Crystal, Space group, System, Functional, Remark, Result, measured
tetragonal Hf3ZrPd2, P4mm, -, GGA-PBEsol, -, E_f -0.52 eV per atom, -
(11-20) hexagonal Mg4IrPtAl2 surface, P-6m2, 8.6-Å-thick slab, HSE, -, work function φ 4.20 eV, -
monoclinic Sn4GeS5Se5, Cm, -, HISS+SOC, -, calculated smallest valence-to-conduction band gap at the same k-point 1.566 eV; direction-averaged hole mass mh (harmonic mean) 0.469 m₀, -
(11-20) hexagonal TiBiSe2 surface, P-6m2, 7.0-Å-thick slab, BEEF-vdW, doubtful: it includes the strain energy of another functional's geometry, surface energy 0.57 J/m^2, -
Sn4S3SeTe4, P3m1, -, r²SCAN+D3(BJ), -, lattice parameter a 3.912 Å; length of lattice vector c 25.25 Å, -
trigonal Y3RhAl3Sn2, P31m, "neutral Y_i defect, 27-site supercell, all Δμ = 0 relative to the elemental phases", LAK, doubtful: it includes the strain energy of another functional's geometry, defect formation enthalpy ΔHf 4.22 eV, -
hexagonal Ga4TeSe3, P6_3mc, "Ge_Ga defect (site 1 of 4), doped with 4.17% germanium", HSE06+D3(BJ), "doubtful: the k-mesh, or the interpolation on it, may be too coarse", calculated max. energy gap near EF 0.592 eV; calculated E_LUMO − E_HOMO 0.022 eV; total magnetic moment per cell 1 μ_B; max. atomic spin moment ms 0.143 μ_B, -
rhombohedral Cr3C2 (chrome carbide), R-3c, -, HSEsol, -, density of states within about 0.4 eV of the Fermi energy 0.760 states/eV per atom, -
tetragonal Mn4AlZn3, I4/mmm, -, r²SCAN, -, E_f -0.14 eV per atom, -
(100) tetragonal Cs2VOF5 surface, I4mm, 12.4-Å-thick slab, N12-SX, -, electron affinity χ 4.49 eV, -
HgPo, P3121, -, r²SCAN, -, elastic stiffness coefficient c13 12.77 GPa; elastic stiffness coefficient c33 36.41 GPa; elastic stiffness coefficient c44 13.03 GPa; Voigt-Reuss-Hill Poisson ratio ν_VRH 0.271; longitudinal sound velocity vl (polycrystalline) 1.702 km s⁻¹; shear sound speed (polycrystalline) 0.954 km s⁻¹, -
monoclinic SrB2S4, Cc, "N_S defect (site 2 of 4), substituted fraction x = 1/24", GGA-PBEsol, doubtful: the result may have an error that comes from the set-up or the analysis, max. atomic spin moment ms 0.260 μ_B, -
orthorhombic Y2CoIn8, Cmmm, "Lu_Y defect, substituted fraction x = 1/6", r²SCAN, -, density of states within about 0.4 eV of the Fermi energy 0.388 states/eV per atom, -
orthorhombic Ba2BiInSe5, Cmc2_1, "Ti_Bi defect, doped with 16.7% titanium", r²SCAN, -, total magnetic moment per cell 1 μ_B; max. atomic spin moment ms 0.863 μ_B, -
hexagonal PdAuAg6, P-6m2, "Zn_Au defect, substituted fraction x = 1/6", r²SCAN, -, substitution energy E_sub 0.14 eV, -
Ca4AlGa3O10, C2, -, N12, -, electron effective mass 0.40 m₀, -
rhombohedral ScMoO2, R-3m, -, PBEsol+DMFT, -, largest long-lived d-shell local moment in the paramagnetic state 0.637 μ_B; maximum equal-time d-shell moment 2.064 μ_B; quasiparticle mass enhancement 1.572, -
B2 CoFe, Pm-3m, "neutral Fe_Co defect, supercell size: 32 atoms", DFT-LDA, -, density of states within about 0.4 eV of the Fermi energy 0.956 states/eV per atom; spin polarization near EF -64.99 %; total magnetic moment per cell 71.85 μ_B; max. atomic spin moment ms 2.763 μ_B, -
(100) orthorhombic YNiGe2 surface, Cmcm, 10.1-Å-thick slab, HSE, -, work function φ 4.14 eV, -
D019 WIr3, P63/mmc, -, r²SCAN, -, cell volume per atom 14.4 A^3/atom, volume 14.35 Å³/atom (diffraction)
orthorhombic La2YAg6Al6, Fmmm, -, r²SCAN+D3(BJ)-ATM, doubtful: it includes the strain energy of another functional's geometry, E_f -0.33 eV per atom, -
monoclinic Hf3Zr14WP18, C2, -, GGA-PBEsol, -, density of states within about 0.4 eV of the Fermi energy 0.509 states/eV per atom, -
orthorhombic silicon diselenide, -, "Sb_Si defect, substituted fraction x = 1/16", N12, -, total magnetic moment per cell 1 μ_B; max. atomic spin moment ms 0.194 μ_B, -
orthorhombic CaSeO4 (calcium selenate), Cmce, "N_O defect (site 1 of 3), substituted fraction x = 1/16", GGA-PBEsol, -, calculated E_LUMO − E_HOMO 0.569 eV, -